Computed values

compound  symmetry  system  functional  remark  result  experiment
Ce₂AgAuGe₂  No. 156  m/n superlattice, m = 1, n = 1  PBEsol  -  calculated bandgap 0.00 eV  -
Co₂Cu₂NiAg  No. 38  m/n superlattice, m = 1, n = 1  vdW-DF-cx  -  total magnetic moment per atom 0.64 μ_B/atom  -
Sc₂CuAl₃  No. 156  -  r²SCAN  -  average volume per atom 17.6 Å³ per atom  -
Ti4NiPt  P4/nmm  2 + 2 superlattice  PBEsol  -  ΘD (elastic) 390.6 K  -
AuCO3  R-3c  -  MS-B86bl  doubtful: it includes the strain energy of another functional's geometry  enthalpy of formation -0.39 eV/atom  -
purple plague (AuAl2)  Fm-3m  -  r²SCAN  -  lattice constant a 6.006 Å; theoretical density 7.694 g cm⁻³; average distance from each atom to its closest neighbor 2.601 Å; Al–neighbour distance averaged over the 4 closest atoms 2.601 Å  a = 6.01 Å (fluorite type), density 7.5 g/cm³ (C1)
NbS₂H  -  2D form, bilayer, 180° twist, S on top of S  rev-vdW-DF2  -  CBM depth below vacuum 4.54 eV  -
3R-WSe2  R3m  -  rVV10  -  average volume per atom 21.4 Å³ per atom  WSe2 (P63/mmc): volume 20.26 Å³/atom (diffraction)
rock-salt ZrC  Fm-3m  -  PET-MAD-S 1.6 (machine-learned potential)  -  B0 210 GPa  bulk modulus 223 GPa (cubic, 293 K, polycrystal average from single-crystal data)
CoSn₂ (cobalt distannide)  No. 140  -  TASK  -  density of states within about 0.4 eV of the Fermi energy 0.490 states/eV per atom  -
scheelite-type zirconium orthogermanate  -  -  DD-RSH-CAM  -  onset energy of strong light absorption (abs. coeff. 10/μm) 7.338 eV; reflectance (589 nm) 10.38 %; n(589 nm) 1.951; k (589 nm) 0.000; n(193 nm) 2.269; k (193 nm) 0.000  -
Lu  P63/mmc  -  optB88-vdW  -  density of states within about 0.4 eV of the Fermi energy 1.539 states/eV per atom  -
Hf2Ga  I4/mcm  -  r²SCAN  doubtful: two programs disagree under PBEsol  reflectance (589 nm) 41.69 %; k (589 nm) 2.185; n(193 nm) 2.616  -
GeS2  I-42d  -  optB88-vdW  doubtful: it relaxed to a cell whose proportions differ from the given one's by over 8%  average volume per atom 23.8 Å³ per atom  volume 22.88 Å³/atom (diffraction)
ordered Cd₀.₅Hg₀.₅Se  No. 115  m/n superlattice, m = 1, n = 1  vdW-DF3-opt2  -  B0 48 GPa  -
LaYAu2O4  P-3m1  1 + 1 superlattice  r²SCAN  -  enthalpy of formation -2.43 eV/atom  -